First-principles data

## wurtzite boron nitride, biaxial ε<sub>∥</sub> = +1%, (10-10) plane
GFN1-xTB (tight binding) results
energy relative to the unstrained structure: 3.643 meV atom⁻¹
average in-plane stress (tensile positive): 9.744 GPa

## BiSbTe3, sheet
PBE0@PBE results
remark: doubtful
E<sub>vac</sub> − E<sub>VBM</sub>: 5.77 eV

## trigonal ScGeBi<sub>3</sub>Se<sub>7</sub> (space group P3m1), sheared by +5.4% between the [0001] and [11-20] axes
HSEsol results
theoretical lowest direct band-gap energy E<sub>dir</sub>: 1.025 eV

## rhombohedral Zr<sub>2</sub>Rh<sub>4</sub>AlSb (space group R-3m), biaxial ε<sub>∥</sub> = +1%, (0001) plane
r²SCAN results
V/N: 16.7 Å3/atom

## monoclinic ZrPdGe<sub>2</sub>Si<sub>2</sub> (space group C2)
r2SCAN+rVV10 results
V/N: 16.4 Å3/atom

## delta′-NbN (space group P63/mmc), -1% biaxial strain in the (10-10) plane
GGA-PBEsol results
V/N: 10.3 Å3/atom
experimental value: unstrained NbN (P63/mmc): volume = 10.55 Å³/atom (diffraction)

## FeMo2 (space group P-3m1), P-3m1 order with 67% unlike pairs
GGA-PBEsol results
cell length a: 4.284 angstrom
cell parameter along the c axis: 5.248 angstrom
density: 9.865 g/cm³
average nearest-neighbor distance ⟨d<sub>NN</sub>⟩: 2.581 angstrom

## orthorhombic Gd<sub>2</sub>ZnSb<sub>2</sub> (space group Ibam)
PBE+U results
cell length a: 6.508 angstrom
b: 13.07 angstrom
cell parameter along the c axis: 6.412 angstrom

## CaCoNiP2 (space group I-4m2)
CHGNet 0.3.0 (machine-learned potential) results
V/N: 14.1 Å3/atom

## cubic Pb<sub>2</sub>YNbO<sub>6</sub> (space group Fm-3m), in the unit cell of Ba<sub>2</sub>YNbO<sub>6</sub>
LDA results
theoretical lowest direct band-gap energy E<sub>dir</sub>: 2.186 eV

## trigonal Hg<sub>4</sub>Zn<sub>4</sub>S<sub>7</sub>Se (space group P3m1), uniaxial strain ∥ [0001]: -1.5%
PW91 results
theoretical E<sub>g</sub>: 0.17 eV

## rhombohedral Al<sub>5</sub>B<sub>2</sub>As<sub>7</sub> (space group R3m)
r²SCAN results
E<sub>form</sub>: -0.29 eV atom⁻¹

## orthorhombic ZrTaMn (space group Imma), biaxially strained by -3% in the (010) plane, cell otherwise fixed
GGA-PBE results
average nearest-neighbor distance ⟨d<sub>NN</sub>⟩: 2.645 angstrom
minimum first-shell coordination distance d<sub>min</sub> of Mn: 2.541 angstrom
longest center-to-vertex distance in the Mn coordination polyhedron: 3.196 angstrom

## GeSc2Se2Te2 (space group I-4m2)
PET-OMat-S (machine-learned potential) results
remark: without LO-TO splitting
ω<sub>max</sub>(Γ): 206 cm-1

## TaMoS4, sheet, +0.5% uniaxial strain in its plane, at right angles to a shortest lattice vector
PBE+SOC results
D(E) averaged from about 0.2 eV below to about 0.2 eV above E<sub>F</sub>: 0.449 states/eV per atom

## trigonal Mo<sub>2</sub>Nb<sub>2</sub>CN<sub>3</sub> (space group P3m1), in the unit cell of Mo<sub>2</sub>Ru<sub>2</sub>CN<sub>3</sub>
TPSS results
D(E) averaged from about 0.2 eV below to about 0.2 eV above E<sub>F</sub>: 0.321 states/eV per atom

## rhombohedral PbAs<sub>2</sub>S<sub>2</sub>Te<sub>2</sub> (space group R-3m)
GW (G₀W₀@PBE) results
theoretical lowest direct band-gap energy E<sub>dir</sub>: 0.568 eV

## trigonal Hf<sub>3</sub>S<sub>4</sub>Se<sub>2</sub> (space group P-3m1)
SevenNet-0+D3(BJ) (machine-learned potential) results
C44: 13.87 GPa

## monoclinic Sc<sub>5</sub>InN<sub>6</sub> (space group P2/m), biaxial ε<sub>∥</sub> = +2.4%, (001) plane
GGA-PBEsol results
electron effective mass m*: 0.27 m_e

## monoclinic silicon dioxide (SiO<sub>2</sub>) (space group Cc), -4.5% uniaxial deformation along [100], cell otherwise fixed
r²SCAN results
electron effective mass m*: 0.55 m_e
experimental value: SiO2 (amorphous): electron mass = 0.5 m_e (film, tunnelling effective mass, thermally grown thin oxide, Fowler-Nordheim tunnelling)

## monoclinic ordered InTe<sub>0.5</sub>Se<sub>0.5</sub> (space group Cm), Cm-ordered, unlike-pair fraction 48%
LDA results
remark: doubtful: the gap is so narrow that the bands may be crossed or inverted
theoretical E<sub>g</sub>: 0.08 eV

## cubic CeLaRu<sub>4</sub> (space group F-43m), 16 GPa
GGA-PBEsol results
cell length a: 7.333 angstrom
density: 11.51 g/cm³
average nearest-neighbor distance ⟨d<sub>NN</sub>⟩: 2.739 angstrom
minimum first-shell coordination distance d<sub>min</sub> of Ru: 2.589 angstrom
longest center-to-vertex distance in the Ru coordination polyhedron: 2.596 angstrom
ΔV/V: -7.449 %

## trigonal SnZrWS<sub>6</sub> (space group P3m1), in the unit cell of SnZrWSe<sub>6</sub>
rev-vdW-DF2 results
average nearest-neighbor distance ⟨d<sub>NN</sub>⟩: 2.559 angstrom
average of the 3 shortest interatomic distances from the S site: 2.559 angstrom

## tetragonal silicon disulfide (space group I-42d), uniaxial strain ∥ [100]: -4.5%
HSEsol results
theoretical lowest direct band-gap energy E<sub>dir</sub>: 3.831 eV